Calculated properties

Compound & Symmetry & Case & Functional & Remark & Result & experiment \\
\hline
B1 YN & - & single point on the r2SCAN geometry & DFT-HSE06 & - & theoretical band gap 1.10 eV & band gap = 1.5 eV \\
TmNi2B2C & I4/mmm, no. 139 & - & DFT-PBEsol & - & lattice constant a 3.453 Å; lattice constant c 10.412 Å & a = 3.487, c = 10.586 Å (295 K, neutron diffraction) \\
Dy4GaSbS9 & Aea2 & - & revPBE+D3 & - & volume 20.8 Å³ per atom & volume = 21.73 Å³/atom (293 K, diffraction) \\
diopside (CaMgSi2O6) & - & - & rev-vdW-DF2 & - & isotropic shear modulus 69.5 GPa; isotropic Young's modulus 172 GPa; isotropic Poisson's ratio 0.241; elastic constant C11 208 GPa; elastic constant C12 73.5 GPa; elastic constant C13 57.6 GPa & shear modulus = 67 GPa (clinopyroxene, 298 K), Young's modulus = 160.3 GPa (diopside, isotropic mean value for mineral), Poisson's ratio = 0.25 (diopside, isotropic Voigt-Reuss-Hill average from single-crystal elastic constants) \\
monazite LaPO4 & - & - & r2SCAN+D4 & - & lattice constant a 6.495 Å; lattice constant b 7.073 Å; lattice constant c 8.279 Å; cell angle β 126.55 degrees & a = 6.839, b = 7.075, c = 6.508 Å (monazite, P21/n setting, powder XRD, on the paper's own axes) \\
NbSe3 & P21/m, no. 11 & - & OFR2 & - & bulk modulus 38 GPa & - \\
α-BaZn2As2 & Pnma, no. 62 & - & DFT-PBE & - & volume 23.8 Å³ per atom & volume = 23.19 Å³/atom (diffraction) \\
Rb2Zn3(SeO3)4 & P21/c, no. 14 & single point on the r2SCAN geometry & HSE06 with spin-orbit coupling & - & theoretical least direct gap 5.66 eV & - \\
montebrasite (LiAl(PO4)(OH)) & - & - & r2SCAN+D3 & of the electrons alone, at long wavelengths & refractive index 1.63; birefringence 0.0289 & refractive index = 1.629 (at 589 nm, middle principal value) \\
magnesite (MgCO3) & R-3c, no. 167 & - & HSEsol & - & theoretical least direct gap 7.73 eV & - \\
Mn5Si3O12 & Ia-3d & - & SCAN & - & formation energy -2.43 eV per atom & - \\
Fe2B2O5 & P-1, no. 2 & - & r2SCAN+rVV10 & - & lattice constant a 3.218 Å; lattice constant b 6.126 Å; lattice constant c 9.289 Å; cell angle α 104.11 degrees; cell angle β 89.96 degrees; cell angle γ 91.74 degrees & a = 3.239, b = 6.168, c = 9.387 Å (single crystal, single-crystal X-ray diffraction, on the paper's own axes) \\
rock-salt MnO & Fm-3m & - & r2SCAN0 & - & formation energy -2.13 eV per atom & formation enthalpy = -385.1 kJ/mol (cubic, 298 K) \\
211 MAX phase V2AlC & - & - & HSE06+D3 & - & lattice constant a 2.831 Å; lattice constant c 12.823 Å & a = 2.916, c = 13.13 Å \\
rutile CrO2 & P42/mnm & - & MS2 & - & formation energy -2.11 eV per atom & formation enthalpy = -598 kJ/mol (298 K) \\
cubic perovskite BaTiO3 & - & - & r2SCAN0 & - & bulk modulus 197 GPa & bulk modulus = 200 GPa (cubic perovskite) \\
Ta4AlC3 MAX phase & - & - & revPBE & - & volume 13.1 Å³ per atom & volume = 12.64 Å³/atom (293 K, diffraction) \\
MnPd & Pm-3m, no. 221 & - & SCAN & - & volume 14.5 Å³ per atom & volume = 15.63 Å³/atom (diffraction) \\
forsterite (Mg2SiO4) & - & - & HSE06+D3 & - & elastic constant C33 350 GPa; elastic constant C44 87.7 GPa; elastic constant C66 74.6 GPa & - \\
Be3Mn4Si3O12S & P-43n, no. 218 & - & r2SCAN+D3 & D3 may have made this false & volume 12.1 Å³ per atom & volume = 12.14 Å³/atom (diffraction) \\
KEuPSe4 & P21/m, no. 11 & - & DFT-HSE06 & - & theoretical band gap 1.84 eV & band gap = 1.88 eV \\
C15 CaAl2 & - & - & revPBE+D3 & - & elastic constant C33 129 GPa; elastic constant C44 48.7 GPa; elastic constant C66 48.7 GPa & - \\
MgCr2O4 & Fd-3m, no. 227 & - & DFT (LDA) & - & theoretical least direct gap 1.45 eV & MgCr2O4 (Fd-3m): band gap = 2.98 eV (nanostructure) \\
δ-WC & - & - & HSEsol & - & lattice constant a 2.885 Å; lattice constant c 2.815 Å & a = 2.906, c = 2.839 Å (α, hexagonal) \\